Formula & Space group & experiment & Method & Volume [Å³/atom] \\
\hline
AgIO3 & Pca21 & volume = 15.94 Å³/atom (diffraction) & revPBE+D3 & 16 \\